DFT results

Calculations on AlNiTa (F-43m) with DFT (r2SCAN) yield a calculated least direct gap of 0.28 eV.
With hybrid DFT (HSE06), we obtain for ordered CaSe0.5S0.5 (R-3m) a calculated least direct gap of 3.95 eV and a calculated band gap with spin-orbit coupling of 2.93 eV.
With hybrid DFT (HSE06), we obtain for AgGa3P2Te2 (P-4m2) a calculated least direct gap of 1.06 eV and a calculated band gap with spin-orbit coupling of 0.93 eV.
Calculations on CoO7Sc3 (Amm2) with hybrid DFT (HSE06) yield a calculated least direct gap of 1.28 eV.
With hybrid DFT (HSE06), we obtain for O4TiZn2 (P4_322) a calculated least direct gap of 4.16 eV. In experiments on O4TiZn2 (cubic inverse spinel, Fd-3m), the optical gap is 3.56 eV (direct Tauc plot, phase assigned within multiphase powder, diffuse reflectance Tauc plot).
Calculations on BeCd4S5 (I-4) with hybrid DFT (HSE06) yield a calculated least direct gap of 2.64 eV and a calculated band gap with spin-orbit coupling of 2.61 eV.
Calculations on CsNaSi2O5 (Pna21) with hybrid DFT (HSE06) yield a calculated least direct gap of 6.34 eV and a calculated band gap with spin-orbit coupling of 6.34 eV.
With hybrid DFT (HSE06), we obtain for IOSc (C2/m) a calculated least direct gap of 3.30 eV.
With hybrid DFT (HSE06), we obtain for Br8SnTl6 (Fm-3m) a calculated least direct gap of 2.85 eV and a calculated band gap with spin-orbit coupling of 2.60 eV.
Calculations on double perovskite BiLaO6Sr2 with hybrid DFT (HSE06) yield a calculated least direct gap of 3.87 eV.
Calculations on Ga(IO3)3 (P63) with hybrid DFT (HSE06) yield a calculated least direct gap of 4.96 eV and a calculated band gap with spin-orbit coupling of 4.84 eV. Experimentally, Ga(IO3)3 (P63) has an optical gap of 3.94 eV (at an unstated temperature, by optical measurement) and a band gap of 3.94 eV (powder, optical measurement).
With hybrid DFT (HSE06), we obtain for CuGeInSe4 (I-4) a calculated least direct gap of 1.73 eV and a calculated band gap with spin-orbit coupling of 1.62 eV. Experiment gives CuGeInSe4 (tetragonal) a band gap of 1.26 eV.